Formula, Space group, System, observed, Functional, Remark, Result
3R-tungsten(IV) sulfide, -, (0001) in-plane biaxial strain of -1.2%, -, MS2, -, electron effective mass m* 0.50 m_0
Ta5NbC6, No. 12, -, -, r2SCAN, -, min. C–1NN distance 2.216 angstrom; longest C bond length in the first coordination shell 2.256 angstrom
CdSnO2, No. 129, -, -, rev-vdW-DF2, doubtful, ρ_calc 6.640 g cm⁻³; lattice parameter c 8.011 angstrom
ScGa2Al3N6, No. 8, -, -, HSEsol, -, calculated smallest valence-to-conduction band gap at the same k-point 4.444 eV
titanium(III) nitride (TiN), No. 194, uniaxial strain ε = -2% along [11-20], "unstrained TiN (face-centred cubic, Fm-3m): density = 5.4 g/cm³ (298 K)", PBEsol, -, lattice parameter c 10.53 angstrom; ρ_calc 5.418 g cm⁻³; average nearest-neighbor distance 2.108 angstrom; min. N–1NN distance 2.098 angstrom; longest N bond length in the first coordination shell 2.152 angstrom; avg. transverse strain εT 0.397 %
Sn4GeS5Se5, No. 156, -, -, LDA, doubtful: it includes the strain energy of another functional's geometry, formation energy per atom -0.35 eV atom⁻¹
In4GaP5, No. 160, -, -, PBE, -, electron effective mass m* 0.05 m_0
NbWAl6, No. 123, -, -, PBEsol, without LO-TO splitting, ω_max(Γ) 371 1/cm
Sc2InGaO6, No. 146, "R3-type order, 75% pairs of dissimilar atoms", -, MACE-MPA-0 (machine-learned potential), -, relative energy taking the R3 atomic ordering with 100% unlike-species pairs as zero -6.252 meV atom⁻¹
indium metal (In), No. 141, -, In (I4/mmm): volume = 26.02 Å³/atom (diffraction), PBE, -, volume 29.0 A^3/atom
sodium tetrathioarsenate (Na3AsS4), No. 114, at 3 gigapascals, -, LDA, -, lattice constant a 6.673 angstrom; lattice parameter c 6.718 angstrom; ρ_calc 3.021 g cm⁻³; average nearest-neighbor distance 2.388 angstrom
cubic strontium cobaltate, -, ISPIN = 1, "SrCoO3 (cubic perovskite, Pm-3m): a = 3.855 Å; SrCoO3 (perovskite, Pm-3m): density = 5.605 g/cm³ (from unit-cell volume)", PBE, -, lattice constant a 3.817 angstrom; ρ_calc 5.809 g cm⁻³; average nearest-neighbor distance 2.067 angstrom
SnSi4C5, No. 160, (0001) in-plane biaxial strain of +3%, -, LAK, -, mh* (harmonic average over directions) 0.644 m_0; energy difference ΔE with respect to the unstrained lattice 30.55 meV atom⁻¹; mean in-plane stress (negative in compression) 13.48 GPa
Zr4S5Te2Se, -, freestanding sheet, -, PBEsol, doubtful, density of states within about 0.2 eV of the Fermi energy 0.095 states/eV per atom
LiCoF4, No. 14, uniaxial strain ε = -1% along [100], -, PBE, not the ground state, longest Li bond length in the first coordination shell 2.110 angstrom; avg. transverse strain εT 0.289 %
ditantalum pentoxide (Ta2O5), No. 25, uniaxial strain ε = -0.5% along [001], -, PET-OMat-S (machine-learned potential), -, energy difference ΔE with respect to the unstrained lattice 0.305 meV atom⁻¹; stress along the uniaxial loading direction (positive for tension) -1.487 GPa
aluminum monophosphide (AlP), No. 187, -, -, r2SCAN, -, density of states within about 0.2 eV of the Fermi energy 0.272 states/eV per atom; mean Fermi speed 12.35 10⁵ m/s; energy difference ΔE with respect to the zincblende phase 611.8 meV atom⁻¹
Ga3P2As, No. 115, -, -, PBE0@PBE, -, calculated smallest valence-to-conduction band gap at the same k-point 2.717 eV
TiGeO4, No. 47, uniaxial strain ε = +2% along [100], -, PW91, -, electron effective mass m* 0.43 m_0
Ge2Ga2Se5, No. 164, -, -, rev-vdW-DF2, -, volume 22.2 A^3/atom
ZrSiC2, P3m1, -, -, r2SCAN, without LO-TO splitting, ω_max(Γ) 860 1/cm
cubic strontium difluoride, No. 225, -, -, GW (G0W0 from PBE), -, calculated smallest valence-to-conduction band gap at the same k-point 10.38 eV
NbPtSe4, P2/m, -, -, r2SCAN+rVV10, doubtful: it includes the strain energy of another functional's geometry, formation energy per atom -0.55 eV atom⁻¹
Na2CuInP2, P-4m2, -, -, PET-OMAD-S (machine-learned potential), without LO-TO splitting, ω_max(Γ) 296 1/cm
titanium monoaluminide (TiAl), No. 187, at 4 gigapascals, -, RPBE, -, density of states within about 0.2 eV of the Fermi energy 1.256 states/eV per atom; mean Fermi speed 2.931 10⁵ m/s
Zr2WMoN4, No. 8, (001) in-plane biaxial strain of +1%, -, r2SCAN, -, density of states within about 0.2 eV of the Fermi energy 0.282 states/eV per atom; energy difference ΔE with respect to the unstrained lattice 4.114 meV atom⁻¹; mean in-plane stress (negative in compression) 6.127 GPa
Rb2SiBrI5, I4mm, -, -, r2SCAN, without LO-TO splitting, ω_max(Γ) 309 1/cm
BaSrHf2O6, No. 123, same cell size and shape as BaSrTi2O6, -, rSCAN, -, calculated smallest valence-to-conduction band gap at the same k-point 4.546 eV
aluminum(III) oxide (Al2O3), No. 148, uniaxial strain ε = -1% along [0001], -, PBE+D3(BJ), -, electron effective mass m* 0.39 m_0
ScGe2GaTe5, P3m1, on the lattice of ScGe2SbTe5, -, r2SCAN, -, density of states within about 0.2 eV of the Fermi energy 0.330 states/eV per atom
LuTiSi, No. 129, -, -, r2SCAN, -, volume 19.4 A^3/atom
LaAlO3, I4/mcm, +3% biaxial strain in the (001) plane, "unstrained LaAlO3 (phase not stated): static permittivity = 23 (298 K, approximate)", PBE, -, ε(0) 41.8